Calculated properties

AM05 run on YB6 in Pm-3m finished: density of states N(E) averaged over approximately EF ± 0.2 eV = 0.121 states/eV per atom, aggregate Young's modulus Y (VRH) = 208.1 GPa, single-crystal elastic constant C11 = 470.1 GPa, single-crystal elastic constant C12 = 30.53 GPa [observed: Young's modulus 383 GPa]
DFT-PBE run on kalsilite (AlKSiO₄) in No. 173 (remark: doubtful: it includes the strain energy of another functional's geometry) finished: ΔEf = -2.75 eV atom⁻¹ [observed: formation enthalpy -2111.8 kJ/mol (kalsilite, 298 K)]
DFT-PBEsol run on SbZn3 in Pm-3m, on the lattice of TiZn3 finished: incompressibility = 189 GPa
DFT-PBE run on GeSiS4 in I-4, +2.4% uniaxial strain along [110] (remark: doubtful) finished: hole effective mass mh* harmonically averaged over directions = 1.351 mₑ
DFT (LDA) run on ZnAu₃ in No. 166 finished: density = 17.10 g/cm^3, mean nearest-neighbour distance = 2.705 Å, lattice parameter along the a axis = 2.874 Å, length of lattice vector c = 26.71 Å, average Au-site bond length (12 nearest neighbors) = 2.848 Å
SevenNet-0 (machine-learned potential) run on PbZrSr₂O₆ in No. 99 finished: Hill shear modulus = 35.94 GPa, aggregate Young's modulus Y (VRH) = 96.70 GPa, single-crystal elastic constant C11 = 213.8 GPa, single-crystal elastic constant C12 = 69.21 GPa, single-crystal elastic constant C13 = 70.39 GPa, single-crystal elastic constant C33 = 123.4 GPa
DFT-r2SCAN run on NbTaY₂O₈ in No. 5, ε_[001] = -0.75%, uniaxial finished: me* = 3.63 mₑ
rSCAN run on pyrite copper disulfide finished: density of states N(E) averaged over approximately EF ± 0.4 eV = 0.499 states/eV per atom
DFT-PBEsol run on TlGeN₂ in No. 194 finished: atomic volume = 16.4 Å^3/atom
MACE-MPA-0 (machine-learned potential) run on NiRuGe₄ in No. 166 finished: Hill shear modulus = 26.34 GPa, aggregate Young's modulus Y (VRH) = 73.72 GPa, single-crystal elastic constant C11 = 150.3 GPa, single-crystal elastic constant C12 = 101.9 GPa, single-crystal elastic constant C13 = 105.5 GPa, single-crystal elastic constant C33 = 180.2 GPa
HSE06@PBE run on K2TaNbO6 in Fm-3m finished: calculated smallest valence-to-conduction band gap at the same k-point = 3.678 eV
WC run on In3PAsSb in Imm2 finished: calculated band gap = 0.00 eV
DFT-PBEsol run on K4CuAlF8 in C2/m, -3% biaxial strain in the (001) plane finished: calculated band gap = 1.25 eV
AM05 run on L12 Ag₃Au finished: ΔEf = -0.05 eV atom⁻¹
DFT-r2SCAN run on RhIr in No. 123 finished: atomic volume = 14.0 Å^3/atom
r2SCAN+rVV10 run on MoWSnSe₆ in No. 156 (remark: doubtful) finished: density of states N(E) averaged over approximately EF ± 0.2 eV = 0.296 states/eV per atom
MACE-MPA-0 (machine-learned potential) run on In₄TeSeS₂ in No. 6, -1.5% (001) biaxial strain (remark: doubtful: it relaxed to a cell whose proportions differ from the given one's by over 8%) finished: strain-induced change in total energy = 1.584 meV atom⁻¹, mean biaxial stress (tension positive) = -0.612 GPa
GFN1-xTB (tight binding) run on wurtzite boron phosphide finished: incompressibility = 163 GPa [observed: BP (diamond-like, F-43m): bulk modulus 174 GPa]
PET-OMAD-S (machine-learned potential) run on wurtzite ZnO in P63mc, -2% uniaxial strain along [0001] finished: strain-induced change in total energy = 2.204 meV atom⁻¹, σ (uniaxial, tension positive) = -2.784 GPa
MACE-MPA-0+D3(BJ) (machine-learned potential) run on In2SeS in P-3m1 finished: Hill shear modulus = 16.52 GPa, aggregate Young's modulus Y (VRH) = 42.49 GPa, single-crystal elastic constant C11 = 73.66 GPa, single-crystal elastic constant C12 = 27.66 GPa, single-crystal elastic constant C13 = 12.64 GPa, single-crystal elastic constant C33 = 52.85 GPa
PBE0@PBE run on ilmenite lithium niobate finished: calculated band gap = 6.61 eV [observed: LiNbO3 (R3c): band gap 3.88 eV (UV absorption edge)]
DFT-PBEsol run on RuTiCN in P63mc, at 6 GPa finished: density of states N(E) averaged over approximately EF ± 0.2 eV = 0.442 states/eV per atom
DFT-PBEsol run on cubic barium zirconate in No. 221 (remark: doubtful) finished: hole effective mass mh* harmonically averaged over directions = 1.166 mₑ
WC run on MnCrSe₂ in No. 123 finished: magnetization M = 2.14 μ_B/atom
DFT-PBE run on FePS₄, isolated sheet, with the lattice vectors of NiPS₄ finished: magnetization M = 0.17 μ_B/atom
DFT-PBEsol run on cubic spinel Rh₂CuO₄, +0.5% (001) biaxial strain finished: atomic volume = 11.0 Å^3/atom [observed: unstrained Rh2CuO4 (I41/amd): volume 10.76 Å³/atom (295 K, diffraction)]
DFT-PBEsol run on Hg₄Se₃Te in No. 156 finished: atomic volume = 30.2 Å^3/atom
DFT-PBE run on Ge₂ZrHfO₆ in No. 123 finished: density = 6.095 g/cm^3, mean nearest-neighbour distance = 2.221 Å, lattice parameter along the a axis = 4.113 Å, length of lattice vector c = 8.229 Å, average Ge-site bond length (12 nearest neighbors) = 2.909 Å
PET-MAD-S 1.6+D3(BJ) (machine-learned potential) run on Si₂CGe in No. 122, +1% (001) biaxial strain finished: atomic volume = 14.9 Å^3/atom
DFT (LDA) run on LiCs₂SbI₆ in No. 225 finished: hole effective mass mh* harmonically averaged over directions = 0.758 mₑ
rev-vdW-DF2 run on h-boron nitride, ε = -2.4% along [11-20], all other strain components zero finished: lowest optical phonon frequency at Γ (imaginary shown as negative) = 31.49 cm⁻¹
optB86b-vdW run on Sn₄InCuAu₂ in No. 10, ε_[100] = +2.25%, uniaxial finished: density of states N(E) averaged over approximately EF ± 0.2 eV = 0.433 states/eV per atom